| Formula | Symmetry | System | Functional | Remark | Result | measured |
|---|---|---|---|---|---|---|
| N2OSr3Zn | #123 | - | PBEsol | - | lowest q = 0 optical phonon frequency ν_opt (minus sign if imaginary) 86.26 1/cm | - |
| cesium hexafluorotitanate | #225 | - | PBEsol | - | median photon energy hν for optical transitions 11.77 eV | - |
| Nb3W | #223 | +2.25% shear strain between [001] and [110] | PBEsol | without LO-TO splitting | highest-frequency Γ mode without LO–TO splitting 258 1/cm | - |
| yttrium dicarbide | #69 | - | TPSS | - | calculated bandgap energy 0.00 eV | YC2 (I4/mmm): band gap 0 eV (a metal, no gap) |
| 3R-TaS2 | R3m | -2% biaxial strain in the (0001) plane | rev-vdW-DF2 | - | lowest q = 0 optical phonon frequency ν_opt (minus sign if imaginary) 235.2 1/cm | - |
| CdSnSiO5 | C2/c | -0.8% uniaxial strain along [001] | r2SCAN | - | distance from Cd to its farthest first-shell neighbor 2.464 angstrom; ⟨ε⊥⟩ 0.097 % | - |
| Cd4HgS5 | #119 | - | MS1 | doubtful: it includes the strain energy of another functional's geometry | formation energy per atom -0.54 eV per atom | - |
| BeH2 | I-42d | -2.4% uniaxial strain along [100] | r2SCAN | - | calculated bandgap energy 5.07 eV | - |
| AgMn2GaTe4 | I-42m | on the lattice of AgMn2InTe4 | PBEsol | - | calculated min. direct gap 1.106 eV | - |
| LaNiBi | F-43m | +1.2% shear strain between [001] and [110] | r2SCAN | without LO-TO splitting | highest-frequency Γ mode without LO–TO splitting 139 1/cm | - |
| monoclinic hafnium molybdate | #15 | - | HSE06 | - | shortest bond length from Hf to its first coordination sphere 2.117 angstrom; distance from Hf to its farthest first-shell neighbor 2.304 angstrom | - |
| Cs2F5K2Rb | #12 | - | PBEsol | - | formation energy per atom -2.67 eV per atom | - |
| LuPO4 | P4/nbm | - | ωB97X | - | calculated bandgap energy 11.74 eV | LuPO4 (I41/amd): optical gap 8.6 eV (host exciton creation energy) |
| Ta3Mn2Fe | P4/mmm | on the lattice of V3Mn2Fe | PBEsol | - | net magnetization 0.05 μB per atom | - |
| SSe5Sn3 | #146 | +3.6% shear strain between [1-100] and [11-20] | AK13 | - | calculated bandgap energy 1.30 eV | unstrained SSe5Sn3 (alloy, P-3m1): optical gap 1.41 eV (300 K, piezoreflectance) |
| 2H-tungsten diselenide | - | +2.25% biaxial strain in the (0001) plane | GFN1-xTB (tight binding) | - | lowest q = 0 optical phonon frequency ν_opt (minus sign if imaginary) 21.21 1/cm | - |
| wurtzite zinc sulfide | #186 | -1.2% uniaxial strain along [11-20] | r2SCAN | - | volume 19.5 Å3/atom | unstrained ZnS (P63mc): volume 19.81 Å³/atom (diffraction) |
| BaN3V | #63 | - | PBEsol+DMFT | - | calculated bandgap energy 0.00 eV | - |
| Zr3S2Se4 | P3m1 | - | TASK | - | conduction-band effective mass 0.60 mₑ | - |
| AlHfIrMg | #216 | - | PBEsol | - | compression modulus 142 GPa | - |
| CuHf2V3 | #166 | on the lattice of Hf2V3Pt | HSEsol+SOC | - | density of states within about 0.2 eV of the Fermi energy 0.849 states/eV per atom | - |
| Ca3Sn2Zn | #123 | - | BEEF-vdW | - | volume 28.1 Å3/atom | - |
| Ag3NO3Se | R3c | - | AM05 | - | formation energy per atom 0.02 eV per atom | - |
| Ga4GeSTe6 | #164 | - | LDA | doubtful: it includes the strain energy of another functional's geometry | formation energy per atom -0.16 eV per atom | - |